DFT results

TiO2 (No. 137), at 8 GPa | DFT (LDA) | volume: 9 Å³/atom; vs experiment: TiO2 (P42/mnm) at ambient pressure: volume 10.39 Å³/atom (diffraction)
ordered Ba0.5Sr0.5HfO3 (No. 225) | DFT-PBE | formation energy: -3.4 eV/atom
ordered Sc0.6Al0.4N (No. 12) | DFT (LDA) (remark: doubtful: it includes the strain energy of another functional's geometry) | formation energy: -2.0 eV/atom
cubic AlN (No. 216), +1.6% uniaxial strain along [111] | PBE0 | calculated band gap: 5.2 eV; vs experiment: unstrained AlN (zincblende, F-43m): band gap 5.4 eV (0 K)
ordered InAl0.5Ga0.5O3 (No. 146) | PW91 | calculated band gap: 2.0 eV
TiMoN (Imma), -0.5% uniaxial strain along [010] | PW91 | density of states within about 0.2 eV of the Fermi level: 0.614 states/eV per atom
TaRuCu2 (No. 123) | PET-OMat-S (machine-learned potential) | volume: 14 Å³/atom
InGa5As3Sb3 (No. 156) | PET-OMat-S+D3(BJ) (machine-learned potential) | elastic constant C44: 24.88 GPa
hexagonal close-packed Ta | DFT-r2SCAN | density of states within about 0.2 eV of the Fermi level: 1.241 states/eV per atom | mean Fermi velocity: 4.966 10⁵ m/s
ZrSiC2 (R3m) | PET-OMAD-S (machine-learned potential) | elastic constant C44: 24.23 GPa | Poisson's ratio (Hill average): 0.346 | longitudinal speed of sound in a polycrystal: 7.199 km/s | transverse speed of sound in a polycrystal: 3.495 km/s | elastic Debye temperature: 494.5 K
InGaAlP3 (No. 156) | DFT-HSE06 | calculated smallest direct gap: 1.912 eV
GeS, nanosheet, +2% biaxial strain in its plane | DFT-PBE | energy relative to the unstrained cell: 3.653 meV/atom | mean in-plane stress, positive in tension: 0.846 N/m
ordered BaZr0.5Ti0.5O3 (No. 225), -1.5% uniaxial strain along [111], other dimensions held | GW (G0W0@PBE) | calculated smallest direct gap: 3.717 eV
CsCl-type LiHg (No. 221), +0.75% uniaxial strain along [110] | PET-OMat-S (machine-learned potential) | volume: 19 Å³/atom; vs experiment: unstrained LiHg (Pm-3m): volume 17.76 Å³/atom (diffraction)
RbSrBr2I (No. 123) | DFT-PBE | density: 3.281 g/cm³ | mean distance to the nearest neighbour: 3.288 Å | lattice constant a: 5.971 Å | lattice constant c: 6.527 Å | mean distance from the Sr site to its 6 nearest neighbours: 3.078 Å
Cd3MnTe4 (No. 25), +3% biaxial strain in the (001) plane | DFT-PBEsol | mean electron effective mass: 0.12 m_e
NiSb2F12 (No. 122) | PBE+U | formation energy: -2.6 eV/atom
Cs4BiTaH12 (No. 164) | PET-MAD-S 1.6+D3(BJ) (machine-learned potential) | bulk modulus: 15 GPa
ordered Al1.5Ga0.5O3 (No. 8), +1.5% biaxial strain in the (010) plane | DFT-r2SCAN (remark: without LO-TO splitting) | highest zone-center phonon frequency: 794 cm-1
ordered Mg0.2Cd0.4Zn0.4S (No. 12) | DFT-PBE | formation energy: -0.7 eV/atom
PdCo3GeSi (No. 51) | MACE-MPA-0 (machine-learned potential) | formation energy: -0.2 eV/atom
Cs3Cl2Br (No. 164) | GW (G0W0@PBE) | calculated band gap: 7.1 eV
GaY3N4 (P-43m) | DFT-PBE | Poisson's ratio (Hill average): 0.369 | longitudinal speed of sound in a polycrystal: 5.724 km/s | transverse speed of sound in a polycrystal: 2.607 km/s | elastic Debye temperature: 342.8 K
ordered Sn0.25Si0.75O2 (No. 65), +2.4% uniaxial strain along [100], other dimensions held | HSE06@PBE | calculated band gap: 5.1 eV